With PBEsol+D3, we obtain for BiCd2SbO6 (space group R-3, no. 148) a V/N of 13.8 Å³/atom.
Calculations on Pd5MnSb (space group P4/mmm, no. 123) with r²SCAN yield a polycrystalline longitudinal elastic wave velocity vl of 4.691 km s⁻¹, a transverse sound velocity vt of the polycrystalline aggregate of 2.346 km s⁻¹ and a θD^el of 306.8 K.
Calculations on AlAuZr (space group Pnma, no. 62) with PET-MAD-S 1.6 (machine-learned potential) (remark: without LO-TO splitting) yield a maximum zone-center phonon frequency (no LO-TO splitting) of 352 cm⁻¹.
Calculations on Pd4NiCo (space group Amm2, no. 38) with PET-OMat-S (machine-learned potential) yield a formation enthalpy of 0.05 eV/atom.
With PBE0@PBE, we obtain for RbLiSe (space group P4/nmm) (-2.4% uniaxial strain along [100]) a calculated smallest direct gap of 4.140 eV.
With SevenNet-l3i5 (machine-learned potential), we obtain for NdIrInGa4 (space group P4/mmm) a K0 of 89 GPa.
Calculations on PdTe2 (space group P-3m1) (+2.25% shear strain between [0001] and [1-100]) with PBEsol+DMFT yield a largest paramagnetic-state d-shell local moment at long times of 0.034 Bohr magnetons, a highest instantaneous on-site magnetic moment of the d electrons of 0.816 Bohr magnetons and a quasiparticle mass renormalization of 1.018.
With r²SCAN, we obtain for Al2Ga3N4P (space group R3m, no. 160) (uniaxial strain ε = -1.2% along [0001]) a V/N of 12.4 Å³/atom.
With MVS, we obtain for tetragonal chromium monoboride (space group I41/amd, no. 141) (at a pressure of 10 GPa) a density of electronic states g(E) within roughly 0.2 eV on either side of the Fermi level of 0.512 states/eV per atom.
With GGA-PBEsol, we obtain for InCu2AgPt2 (space group P3m1, no. 156) a formation enthalpy of -0.11 eV/atom.
Calculations on GaAu2 (space group P63/mmc, no. 194) with GGA-PBEsol yield a formation enthalpy of -0.10 eV/atom.
With GLLB-SC, we obtain for a 2D sheet of BiTeCl (bismuth tellurochloride) a calculated smallest direct gap of 3.047 eV.
Calculations on NaBrF2 (space group R-3m, no. 166) (at a pressure of 5 GPa) with HSE yield an a-axis length of 3.563 angstrom, a unit-cell edge length c of 17.62 angstrom, a ρ of 3.622 g/cm³, an average distance from each atom to its closest neighbor of 2.037 angstrom, a shortest F–neighbor distance in the first coordination shell of 1.957 angstrom and a largest F–ligand distance in the first coordination shell of 1.957 angstrom.
Calculations on PdSn3Bi3 (space group I4mm) with PET-MAD-S 1.6 (machine-learned potential) yield a V/N of 26.8 Å³/atom.
Calculations on alpha-AgGaO2 (space group R-3m) (+2.25% biaxial strain in the (0001) plane) with MVS (remark: doubtful) yield a mh* (harmonic average over directions) of 1.189 mₑ.
Calculations on C12H12Cl12 (space group P-1, no. 2) with optPBE-vdW yield a mh* (harmonic average over directions) of 3.501 mₑ.
Calculations on Au3PdZr2 (space group P4mm, no. 99) with MACE-MPA-0 (machine-learned potential) yield a c44 of 64.42 GPa and a Voigt-Reuss-Hill Poisson ratio ν_VRH of 0.360.
With ωB97X, we obtain for SiO2 (silica) (space group I41/amd, no. 141) (remark: doubtful: it includes the strain energy of another functional's geometry) a relative energy E_rel (reference: Pa-3 structure) of -369.6 meV atom⁻¹.
Calculations on Mg2GeTe4 (space group I-42m, no. 121) with SevenNet-l3i5+D3(BJ) (machine-learned potential) (remark: doubtful: it relaxed to a cell whose proportions differ from the given one's by over 8%) yield a K0 of 25 GPa.
Calculations on Pt2Pb3 (space group P-3m1) with LDA yield a density of electronic states g(E) within roughly 0.2 eV on either side of the Fermi level of 0.432 states/eV per atom, a G_VRH of 16.28 GPa, a polycrystalline Young's modulus (Hill) of 46.05 GPa, a c11 of 112.6 GPa, a c12 of 84.23 GPa and a c13 of 80.45 GPa.
With r²SCAN, we obtain for Ge4Sn2S3Te3 (space group P3m1) a V/N of 26.0 Å³/atom.
Calculations on C6H12N2PdS4 (space group P-1) (at 4.5 GPa) with HSE06+D3 yield an a-axis length of 5.956 angstrom, a unit-cell parameter b of 6.736 angstrom, a unit-cell edge length c of 6.961 angstrom, a ρ of 2.490 g/cm³, an average distance from each atom to its closest neighbor of 1.269 angstrom and a shortest Pd–neighbor distance in the first coordination shell of 2.289 angstrom. In experiments on C6H12N2PdS4 (P-1), a = 6.482, b = 7.034, c = 7.68 Å (295 K, X-ray diffraction, on the paper's own axes).
Calculations on LaF3 (space group Pmmn) with LDA (remark: doubtful) yield a mh* (harmonic average over directions) of 2.069 mₑ.
With HISS, we obtain for ZnBa2S3 (space group Pnma, no. 62) ((001) in-plane biaxial strain of -0.8%) a calculated smallest direct gap of 3.314 eV. Measurements on unstrained ZnBa2S3 (Pnma) find a band gap of 3.18 eV (powder, optical absorption spectrum).
Calculations on CoCuF4 (space group Immm, no. 71) with GGA-PBEsol yield a magnetization M of 0.13 μB per atom.
With SOGGA, we obtain for AlCu2Nb (space group P63/mmc, no. 194) a density of electronic states g(E) within roughly 0.2 eV on either side of the Fermi level of 0.307 states/eV per atom.
With HSE, we obtain for Pd2Bi (space group Cmc21) a V/N of 18.8 Å³/atom.
With GGA-PBEsol, we obtain for V2InN (space group P63/mmc) a calculated band-gap energy of 0.00 eV.
With DD-RSH-CAM, we obtain for Cs2Ag2ZrSe4 (space group C222) a calculated smallest direct gap of 3.906 eV.
Calculations on rhombohedral bismuth telluride (uniaxial strain ε = +1.6% along [0001]) with LDA yield an energy difference ΔE with respect to the unstrained lattice of 0.902 meV atom⁻¹ and an applied uniaxial stress (σ > 0 for tension) of 0.535 GPa.
With r²SCAN, we obtain for AlIrBa2 (space group R3m, no. 160) a K0 of 20 GPa.
Calculations on Mn3Si2Te6 (manganese silicon telluride) (space group P-31c, no. 163) (at a pressure of 3 GPa) with GGA-PBEsol (remark: not the ground state) yield an a-axis length of 6.933 angstrom, a unit-cell edge length c of 11.94 angstrom, a ρ of 6.592 g/cm³, an average distance from each atom to its closest neighbor of 2.531 angstrom, a shortest Mn–neighbor distance in the first coordination shell of 2.686 angstrom and a largest Mn–ligand distance in the first coordination shell of 2.782 angstrom. Measurements on Mn3Si2Te6 (hexagonal, P-31c) at ambient pressure find a = 7.02 Å.